First-principles data

Calculations on Al8Se5S3 [Pm] with PBE+D3(BJ) yield a volume of 23.5 Å³/atom.

With BLYP, we obtain for Nb2VN3 [Immm] (at 1.5 GPa) a density of states within about 0.2 eV of the Fermi level of 0.594 states/eV per atom, a spin polarisation near the Fermi level of 37.21 % and a largest spin moment on one atom of 1.587 μB.

With vdW-DF-cx, we obtain for Hf2ZrS6 [R-3] a theoretical band gap of 0.67 eV.

With LDA, we obtain for FeNi [R-3m] a net magnetic moment of 1.44 μB/atom. Experimentally, FeNi (alloy, Fm-3m) has a saturation moment per atom of 1.64 μB (magnetic induction).

Calculations on W3C [Pnma] with LDA (remark: doubtful: it includes the strain energy of another functional's geometry) yield a formation energy of 0.10 eV/atom.

With PBE, we obtain for Al5NP3As [Cm] a mean distance from the Al site to its first shell of neighbours of 2.282 Å.

Calculations on FeNi5 [P-3m1] with SevenNet-l3i5 (machine-learned potential) yield a volume of 10.9 Å³/atom.

Calculations on Zr2FeBiTe2 [P-4m2] (-3% biaxial strain in the (001) plane) with PBEsol yield a volume of 21.5 Å³/atom.

Calculations on rutile TiO2 [P4_2/mnm] (at 3 GPa) with PBE yield a mean electronic relative permittivity of 7.912 and a long-wavelength refractive index (mean over directions) of 2.813. In experiments on TiO2 (rutile, P42/mnm) at ambient pressure, the electronic permittivity is 7.33 (low temperature) and the refractive index is 2.71 (at 500 nm).

With WC, we obtain for Pb3SSeTe [P3m1] a mean electron effective mass of 0.12 m_e.

Calculations on Zn4Te3S [P-43m] (-2.4% biaxial strain in the (001) plane) with HSE06@PBE yield a theoretical smallest direct gap of 1.935 eV.

Calculations on Ta2VMn [P2/m] (+2% biaxial strain in the (001) plane, other dimensions held) with PBE yield a mean distance to the nearest neighbour of 2.666 Å, a shortest distance from Mn to its first shell of neighbours of 2.655 Å and a longest distance from Mn to its first shell of neighbours of 3.203 Å.

With PBEsol, we obtain for Ru2Ge [P63/mmc] (at 4.5 GPa) a theoretical band gap of 0.00 eV.

Calculations on NaMo3Se3 [P63/m] (-1% biaxial strain in the (11-20) plane) with PBE yield an energy relative to the unstrained cell of 2.069 meV/atom and a mean in-plane stress, positive in tension of -1.438 GPa.

With LDA, we obtain for SnSi2C3 [I-4m2] (-2.4% biaxial strain in the (001) plane) an energy relative to the unstrained cell of 16.64 meV/atom and a mean in-plane stress, positive in tension of -9.843 GPa.

Calculations on Cs2CuAsBr6 [P4/mmm] with PBEsol+SOC (remark: doubtful) yield a density of states within about 0.2 eV of the Fermi level of 0.171 states/eV per atom.